DFT results

* orthorhombic CaRh2B2 [Fddd, orthorhombic]: HSE06 N(E) within ~0.2 eV of EF 0.120 states/eV per atom
* Mg3V2O8 [Cmce], Ru substituting for V, 1 in 4: revTPSS M_tot per cell 1 μ_B, maximum spin magnetic moment on a single atom 0.591 μ_B
* tetragonal ZrF [P4_2/mmc, tetragonal]: SevenNet-0 (machine-learned potential) volume 18 Å³/atom
* monoclinic Al2PAs [C2/m, monoclinic], neutral missing aluminum atom (next to 2 Al, 2 As and 4 P), 32 atoms/cell: HSE06 (remark: doubtful) N(E) within ~0.4 eV of EF 0.278 states/eV per atom
* trigonal TiTa3V8 [P3m1, trigonal], neutral missing tantalum atom (next to 1 Ta, 3 Ti and 12 V), 36-atom supercell, elemental reference states: PET-OMat-S (machine-learned potential) ΔEf 4.9 eV
* trigonal Hf4ZrSe8Te2 [P3m1, trigonal], neutral antisite tellurium on the selenium sublattice (site 3 of 8), 45 atoms/cell: r²SCAN+D3(BJ) mean radial shift ⟨Δr⟩ of the defect's first neighbours (negative if inward) 0.080 Å, maximum host-atom displacement 0.096 Å
* monoclinic LaYS3 [P2_1/m, monoclinic], (010) face, film thickness 11.9 Å: r2SCAN conduction band minimum below the vacuum level 3.6 eV
* tetragonal Fe3Pt2Ni [P4/mmm, tetragonal], (110) face, film thickness 5.6 Å: HISS net spin moment 1.9 μB per atom
* TaWMo, (100) film, about 13 Å thick: HSE06 N(E) within ~0.2 eV of EF 0.625 states/eV per atom
* beta-PbO2 [P4_2/mnm, tetragonal], tantalum atom occupying a lead lattice site, sublattice concentration 1/8: LDA (remark: doubtful: it includes the strain energy of another functional's geometry) substitution energy -7.1 eV
* rhombohedral CuAl4 [R-3m, rhombohedral], (10-11) face, film thickness 7.3 Å: HSE06 work function Φ 4.4 eV
* hexagonal Sc2PAs [P6_3/mmc, hexagonal], (11-20) face, film thickness 3.8 Å: r2SCAN mean nearest-neighbour distance 2.555 Å, vertical distance between the film's topmost and bottommost nuclei 2.326 Å, separation of the closest pair of atoms 2.534 Å
* MgLaAgIn [F-43m], Sn substituting for In, 1 in 8: PBEsol N(E) within ~0.4 eV of EF 0.419 states/eV per atom
* monoclinic Ni2GaS3 [Cc, monoclinic], neutral antisite sulfur on the nickel sublattice (site 1 of 2), 36 atoms/cell: HSE06 N(E) within ~0.4 eV of EF 0.394 states/eV per atom
* Y2HfP3 [P-3m1]: r²SCAN+SOC N(E) within ~0.4 eV of EF 0.240 states/eV per atom
* Cd2Zn3SSe4 [C2], (100) surface, 4.6 Å film: HSE06 calculated electronic band gap 2.3 eV
* cubic TiTaCr4 [F-43m, cubic], neutral missing titanium atom, 24 atoms/cell: PBEsol N(E) within ~0.4 eV of EF 0.798 states/eV per atom
* monoclinic Ag2Al [C2/m, monoclinic], (100) face, film thickness 19.8 Å: PET-OMat-S (machine-learned potential) surface formation energy 0.9 J m⁻²
* double perovskite Sr2GdRuO6: PBEsol (remark: not the ground state) length of lattice vector a 5.750 Å, unit-cell edge length b 5.834 Å, lattice parameter c 9.945 Å [measured: a = 5.81, b = 5.823 Å (powder, 295 K, X-ray Rietveld refinement, on the paper's own axes)]
* orthorhombic TiCo2Al [Imm2, orthorhombic], (100) face, film thickness 6.2 Å: PBEsol work function Φ 4.2 eV
* InGa [Cmmm]: r²SCAN+D3(BJ) calculated electronic band gap 0.0 eV
* orthorhombic CuPS [Pnma, orthorhombic], (010) face, film thickness 8.8 Å: r²SCAN+rVV10 surface formation energy 0.7 J m⁻²
* La6SbBi5 [C2/m], (010) surface, 20.8 Å film: HSE06 N(E) within ~0.2 eV of EF 0.149 states/eV per atom
* tetragonal BaRuZnP [P4/nmm, tetragonal], (100) face, film thickness 5.9 Å: r2SCAN surface formation energy 0.9 J m⁻²